Computed values

1. AuNi5Zn6 (Pmmm), Co_Ni (next to 4 Ni and 8 Zn), 1 in every 10 substituted: DFT-r2SCAN electronic density of states near the Fermi level (within about 0.4 eV) 0.369 states/eV per atom
2. CoNiSi4 (R-3m), Ni_Si (q = 0) (10-fold site), 24-atom host supercell: DFT-PBEsol average outward breathing displacement of the defect's nearest neighbours -0.007 angstrom, largest displacement magnitude among host-lattice atoms 0.061 angstrom
3. Co3Cu(111) (Pm-3m), slab thickness = 8.2 Å: DFT-PBE average nearest-neighbor distance 2.434 angstrom, slab thickness between the outermost nuclei 6.323 angstrom, smallest interatomic separation 2.408 angstrom
4. pyrite-type PdSe2(001), slab thickness = 15.8 Å: DFT-r2SCAN workfunction 5.03 eV; vs expt.: PdSe2 (puckered pentagonal layered, Pbca): work function 4.88 eV (film, 20 layers, Kelvin probe force microscopy)
5. S2TlY(11-20) (R-3m), slab thickness = 5.9 Å: HSE06@PBE ionization potential 4.72 eV
6. O2PbSn (P21/m), two-dimensional structure, 2-layer-thick film: rev-vdW-DF2 ionization potential 4.40 eV
7. Au3CuSn4 (C2/m), (100) surface, 5.4 Å film: DFT-PBEsol average nearest-neighbor distance 2.658 angstrom, slab thickness between the outermost nuclei 5.105 angstrom, smallest interatomic separation 2.554 angstrom
8. ScInGa4Al2N8 (I-4m2): rev-vdW-DF2 (remark: doubtful: it includes the strain energy of another functional's geometry) E_f -0.83 eV atom⁻¹
9. Ge2N4Sn (Pm): PET-OMAD-S (machine-learned potential) Voigt–Reuss–Hill shear modulus 35.41 GPa, E_VRH 95.25 GPa, ω_max(Γ) of the simulation cell 861.4 cm-1
10. AlIn2P3 (P3m1), V_P (q = 0) (next to 3 Al and 1 In), 24-atom simulation cell, with respect to the elemental phases: SevenNet-l3i5 (machine-learned potential) defect formation energy 3.53 eV
11. N2TaV (P-6): DFT-PBE (remark: doubtful: it includes the strain energy of another functional's geometry) E_f -1.11 eV atom⁻¹
12. AsGa3P2 (P3m1): DFT (LDA) unit-cell parameter a 3.861 angstrom, lattice constant c 9.460 angstrom, density 4.704 g/cc, average nearest-neighbor distance 2.347 angstrom, smallest interatomic separation 2.332 angstrom
13. FeB-type SiTi(001) (Pnma), slab thickness = 5.0 Å: DFT-PBEsol electronic density of states near the Fermi level (within about 0.2 eV) 1.262 states/eV per atom
14. ordered NaMgSb0.5As0.5(110) (Pmma), slab thickness = 4.5 Å: DFT (LDA) ionization potential 3.93 eV
15. GeSiW (Fmm2), V_Ge (q = 0) (next to 2 Ge, 3 Si and 5 W), 27-atom simulation cell, with respect to the elemental phases: DFT-PBE defect formation energy 1.53 eV
16. hR3-CaSi2(10-11), slab thickness = 9.7 Å: DFT-PBE calculated band gap 0.00 eV; vs expt.: bulk CaSi2 (3-layer polytype, R-3m): band gap 0 eV (metallic, no gap)